Simulation summary

According to DFT (LDA), a nanosheet of ordered MoS1.5Se0.5 in C2/m (number of layers: 2) has an EA of 3.99 eV.
At the DFT (PBEsol) level, a neutral Al vacancy (VAl) (next to 6 Al and 8 Cu) in CoCu2Al3 in P4/mmm (simulation box of 24 atoms) shows an average DOS within approximately ±0.4 eV of the Fermi level of 0.347 states/eV per atom, a spin polarisation of the electronic states near the Fermi level of 1.44 %, a net spin magnetic moment per cell of 1.889 μB and a largest local spin magnetic moment μ_spin of 0.518 μB.
According to DFT (PBEsol), a neutral Ge vacancy (next to 2 Ge and 2 Sn) in SnGe3 in P-4m2 (32-atom cell, Ge-rich) has a formation energy of 1.71 eV.
At the DFT (PBE) level, a sheet of GeSb2Te4 shows an a of 4.266 Å and a vertical distance between the top and bottom atoms of 11.15 Å.
At the DFT (PBEsol) level, a nanosheet of 4Ha-niobium diselenide (number of layers: 2) shows a workfunction of 5.63 eV. In experiments on NbSe2 (P63/mmc), the work function is 5.9 eV.
At the r2SCAN+D3(BJ) level, Zn substituting for In in InSb in P3m1 (1 in 18) (remark: doubtful: it includes the strain energy of another functional's geometry) shows an energy of substitution of 0.47 eV.
According to DFT (PBE), the (100) surface of Te5Se in C2 (5.8 Å film) has an E_vac − E_VBM of 5.54 eV.
According to WC, the ordered GaAs0.2Sb0.8 (100) surface in Imm2 (4.3-Å-thick slab) has an E_vac − E_VBM of 4.85 eV.
At the DFT (PBEsol) level, the (11-20) surface of CoNiCu2Al6 in P3m1 (4.0 Å film) shows a workfunction of 4.59 eV.
At the DFT (r2SCAN) level, the (100) surface plane of scandium aluminate (ScAlO3) in C2/m (10.6-Å-thick slab) shows an E_vac − E_VBM of 7.68 eV.
At the DFT (r2SCAN) level, the alpha-NaHg (001) surface (10.7-Å-thick slab) (remark: doubtful: it includes the strain energy of another functional's geometry) shows a surface energy of 0.32 J/m2.
According to DFT (PBE), MnFeRh2 in Fm-3m has an average DOS within approximately ±0.4 eV of the Fermi level of 0.939 states/eV per atom, a spin polarisation of the electronic states near the Fermi level of 1.58 % and a largest local spin magnetic moment μ_spin of 3.478 μB.
According to HSE06@PBE, a nanosheet of stannous oxide (SnO) in Pbcm (1L) has a calculated E_g^dir of 3.117 eV. As measured, bulk SnO (P4/nmm) has a smallest direct gap of 2.5 eV.
At the DFT (PBE) level, a neutral As vacancy (VAs) in Ge3As4 in P-43m (28-atom supercell, Ge-rich conditions) shows a formation energy of 1.58 eV.
According to DFT (PBE), stannite copper manganese tin sulfide has an a of 5.513 Å and a unit-cell edge length c of 10.89 Å. In experiments on Cu2MnSnS4 (I-42m), a = 5.506 Å (tetragonal).
According to DFT (LDA), LaRu3SiGe in P63/mmc has a ΔE_f of -0.51 eV atom⁻¹.